monoclinic KCr₅Se₈ (No. 12) was studied in r2SCAN meta-GGA, where its ΔHf equals -0.95 eV per atom.
Within HSE06 hybrid DFT, trigonal KSc(SO₄)₂ (No. 164) is found to have a net magnetic moment μ of 0.00 μB per atom.
CeMnO₃ perovskite (No. 62) was studied in r2SCAN meta-GGA, where its volume per atom equals 12.1 Å³/atom.
rhombohedral Zr₅Ta₃C₈ (No. 166) was studied in DFT (PBE), where its volume per atom equals 12.3 Å³/atom.
Within r2SCAN meta-GGA, NbGaSi (C2/c) is found to have a net magnetic moment μ of 0.00 μB per atom.
Within r2SCAN meta-GGA, monoclinic EuZrSiO₅ (No. 15) (remark: the magnetic order is undecided) is found to have a net magnetic moment μ of 0.88 μB per atom.
Within HSE06 hybrid DFT, orthorhombic Ca₂HfO₄ (No. 55) is found to have a calculated Eg (direct) of 5.47 eV.
rhombohedral AcFeO₂ (No. 166) was studied in r2SCAN+U, where its volume per atom equals 19.8 Å³/atom.
Within r2SCAN+D4, triclinic (SOCl₂)(POCl₃) (No. 1) is found to have a ΔHf of -1.00 eV per atom.
Within r2SCAN meta-GGA, triclinic Ca₃Ru₂Tc₂O₁₂ (No. 1) is found to have a crystal density of 5.31 g/cm^3, an energy above the convex hull of competing phases of 42 meV/atom and a cohesive energy of 5.49 eV per atom.
monoclinic MnRe₂O₆ (No. 12) was studied in r2SCAN+U, where its volume per atom equals 11.3 Å³/atom.
orthorhombic Ba₃Ga₂N₄ (No. 52) was studied in HSE06 hybrid DFT, where its calculated Eg (direct) equals 2.78 eV, its crystal density equals 6.19 g/cm^3 and its energy above the convex hull of competing phases equals -21 meV/atom. Experiment gives it a density of 6.148 g/cm³ (orthorhombic, calculated from X-ray cell).
cubic ZnCo₂S₄ (No. 227) was studied in r2SCAN meta-GGA, where its crystal density equals 4.70 g/cm^3, its energy above the convex hull of competing phases equals 5 meV/atom and its cohesive energy equals 3.89 eV per atom.
Within DFT (PBE), hexagonal Zr₃Ti₃CoZn₂ (No. 189) is found to have a net magnetic moment μ of 0.00 μB per atom.
triclinic Ca₂CoAlO₅ (No. 1) was studied in r2SCAN+U, where its degree of spin polarisation of a current flowing in the best direction equals 0.0 %, its max. AM spin splitting equals 0.00 eV and its average AM spin splitting equals 0.000 eV.
tetragonal Mn₃Fe₈SiS₁₆ (No. 115) was studied in r2SCAN meta-GGA, where its volume per atom equals 18.1 Å³/atom.
monoclinic NaNiO₂ (No. 9) was studied in HSE06 hybrid DFT, where its HSE06 band gap equals 1.58 eV.
cubic Ba₂AuBi (No. 225) was studied in PBEsol, quasi-harmonic to first order, where its average linear thermal expansion coefficient at 300 K (PBEsol) equals 23.1 ×10⁻⁶ K⁻¹, its PBEsol Grüneisen parameter γ at 300 K equals 2.01 and its αV BT (300 K, PBEsol) equals 2.39 MPa/K.
tetragonal Mn₃Ni₈Cu₂Ga₃ (No. 123) was studied in r2SCAN meta-GGA, where its crystal density equals 8.61 g/cm^3, its cohesive energy equals 4.23 eV per atom and its density of states at the Fermi energy equals 0.411 per eV per atom.
Within r2SCAN meta-GGA, triclinic Ca₂MnSbO₆ (No. 2) is found to have a volume per atom of 11.7 Å³/atom.
Within r2SCAN+U, Tl2CoF4 (C2/m) is found to have a largest atomic magnetic moment of 2.62 μ_B, a magnetic polarization J of 0.00 T and an energy of the lowest non-ferromagnetic order relative to the ferromagnetic state of -31 meV per magnetic atom.
Within r2SCAN+rVV10, monoclinic NbReO₄Cl₄ (No. 8) is found to have a calculated offset of the lowest direct gap above the band gap Eg in a free-standing single layer of 0.01 eV, an IP of the freestanding monolayer of 8.35 eV, a vacuum-level shift from one side of a freestanding layer to the other of 0.00 eV, a calculated Eg(monolayer) − Eg(bulk) of 0.17 eV and a net magnetic moment per unit area of a freestanding monolayer of 0 μB per nm².
monoclinic NaZnZr₂F₁₁ (No. 12) was studied in DFT (PBE), where its volume per atom equals 14.8 Å³/atom. Experiment gives it a volume of 13.96 Å³/atom (293 K, diffraction).
monoclinic Rb₂CrTiCl₆ (No. 12) was studied in r2SCAN+U+rVV10 (remark: the magnetic order is undecided), where its net magnetic moment μ equals 0.00 μB per atom.
Within r2SCAN meta-GGA, Mn6Au2Sn (Cmcm) is found to have a volume per atom of 16.2 Å³/atom.
Within r2SCAN meta-GGA, Ba2ScUO6 (Fm-3m) is found to have a calculated Eg (direct) of 1.91 eV.
Within r2SCAN meta-GGA, monoclinic NaBSe₂ (No. 12) is found to have a crystal density of 2.99 g/cm^3.
Rb2PdBiAs (Ama2) was studied in r2SCAN meta-GGA, where its crystal density equals 5.39 g/cm^3, its energy above the convex hull of competing phases equals 12 meV/atom and its cohesive energy equals 2.69 eV per atom.
Rb2NbF6 (P-3m1) was studied in DFT (PBE), where its volume per atom equals 18.2 Å³/atom. Measurements on it find a volume of 17.03 Å³/atom (293 K, diffraction).
Zr2N2S (P63/mmc) was studied in r2SCAN meta-GGA, where its volume per atom equals 14.6 Å³/atom. When Zr2N2S (P63/mmc) is measured, the volume is 14.47 Å³/atom (diffraction).
Within r2SCAN+rVV10, tetragonal NaOH·2H₂O (No. 99) is found to have a net magnetic moment μ of 0.00 μB per atom.
tetragonal ScNiPtGa₄ (No. 123) was studied in r2SCAN meta-GGA, where its net magnetic moment μ equals 0.00 μB per atom.